First-principles data

Calculations on LiGaGeSi4As2 in R3m with r2SCAN+rVV10 yield a bulk modulus of 62 GPa.
Calculations on intermetallic ReMn₂ in P6₃/mmc with r²SCAN yield a largest atomic moment of 2.44 μB, a magnetisation of 0.00 T and a size of the spin polarisation at Fermi level of 0.00 %.
With r2SCAN+D4, we obtain for Li₆SbTe₂ in P3̄m1 a volume of 22.7 Å³ per atom.
Calculations on SiC in P-3m1 with HSE06 yield a net moment of 0.00 μB per atom.
With r²SCAN, we obtain for the (100) surface of ZnAlON in I41md a surface energy of 1.01 J/m².
With r2SCAN+rVV10, we obtain for Rb₂PtAs₂ (rubidium platinum arsenide) in Cmcm a volume of 30.0 Å³ per atom.
With r2SCAN+rVV10, we obtain for TlGeTe₂ in P2₁/c a density of 6.28 g/cm³, an energy above competing phases of 32 meV/atom and a cohesive energy of 3.03 eV/atom.
Calculations on ScHfZnGa₃Al₁₀ in P4mm with r²SCAN yield a phonon-limited resistivity at 300 K along the best direction in r2SCAN of 15.07 μΩ cm, a ratio of the highest to the lowest resistivity by direction in r2SCAN of 2.87, a phonon-limited resistivity at 77 K by Ziman's formula in r2SCAN of 2.68 μΩ cm, a rise of the phonon-limited resistivity with temperature at 300 K in r2SCAN of 0.376 % per K, a Drude lifetime of the electrons at 300 K in r2SCAN of 9.3 fs and a plasma energy in r2SCAN of 5.23 eV.
With HSE06, we obtain for Sr₂HfO₄ (strontium hafnium oxide) in Pbca a computed least direct gap of 5.74 eV.
Experimentally, MoO3 (Pnma) has a formation enthalpy of -745.3 kJ/mol, or -1.931 eV/atom (298 K, Kubaschewski thermochemical tables). Calculations on MoO₃ (molybdic oxide) in Ama2 with r²SCAN yield an energy of formation of -2.00 eV per atom.
Calculations on BiMg2O4 in Fd-3m with r²SCAN yield a volume of 12.3 Å³ per atom.
With r²SCAN, we obtain for PdGa in P213 a shear modulus of 57 GPa and a Young's modulus of 150 GPa.
With r²SCAN, we obtain for Be₇SiN₆ in P4₂/nnm a density of 2.93 g/cm³, an energy above competing phases of 131 meV/atom and a cohesive energy of 5.42 eV/atom.
Calculations on the (0001) surface of Ag2Mg5Cd3I18 in P321 with r2SCAN+rVV10 yield a surface energy of 0.10 J/m².
Experimentally, CuO (C2/c) has a size of the birefringence of 0.54 (tenorite, single crystal) and a refractive index of 2.63 (tenorite, at 589 nm, single value given for biaxial crystal). Calculations on monoclinic CuO in C2/c with r2SCAN+U with independent particles and r2SCAN+U's gap, at long wavelengths yield a long-wave birefringence by independent particles of 0.395 and a long-wave refractive index by independent particles of 2.56.
With r2SCAN+rVV10, we obtain for CaSn₄Se₅ (calcium tin selenide) in I4/m a net moment of 0.00 μB per atom.
Experimentally, Lu2O3 (Ia-3) has a highest zone-centre phonon of 612 cm⁻¹ (Raman). Calculations on Lu₂O₃ (lutetium(III) oxide) in Amm2 with PBE0 (remark: without LO-TO splitting) yield a top optical phonon of 608 cm⁻¹.
With strained cells' levels (r2SCAN, without spin-orbit coupling), we obtain for LiZr₂Rh₂CuSn₂ in R3m (temperature: 600, bands: hse06, carriers: holes, doping: 19) a holes' deformation potential of 1.3 eV.
Calculations on the (010) surface plane of Li₃PSe₄ (lithium tetraselenophosphate) in Pmn2₁ with r2SCAN+rVV10 yield a surface energy of 0.32 J/m².
With QSGW with the vertex, we obtain for AsP₇ in R3 a band gap by QSGW with the vertex of 1.72 eV and a least direct gap by QSGW with the vertex of 1.87 eV.
With r2SCAN+U, we obtain for Ni₂(AsO₄)Cl in I4₁/amd a volume of 13.4 Å³ per atom.
Calculations on Cu₂ZnTiS₄ (copper zinc titanium sulfide) in I4̄2m with HSEsol yield a net moment of 0.00 μB per atom.
Calculations on ZnAlAsSe in Pmm2 (temperature: 300) with Boltzmann equation in PET-MAD, on a structure that the potential relaxed and DFT didn't yield a mean lattice thermal conductivity at 300 K by the Boltzmann equation in a learned potential of 17.71 W/(m K), a lattice thermal conductivity in its best direction at 300 K by the Boltzmann equation in a learned potential of 21.11 W/(m K), a lattice thermal conductivity in its worst direction at 300 K by the Boltzmann equation in a learned potential of 14.19 W/(m K), a ratio of the best direction's lattice thermal conductivity to the worst's at 300 K by the Boltzmann equation in a learned potential of 1.49, a mean lattice thermal conductivity with one isotope of each element at 300 K by the Boltzmann equation in a learned potential of 18.20 W/(m K) and a mean width of the phonons, as a share of their frequency, at 300 K by the Boltzmann equation in a learned potential of 1.01 %.
With r2SCAN+rVV10, we obtain for intermetallic Cs₆Rb₂Pd in Fm3̄m a plasma frequency along a of 1.69 eV, a plasma frequency along b of 1.69 eV, a plasma frequency along c of 1.69 eV and a highest plasma frequency of any direction of 1.69 eV.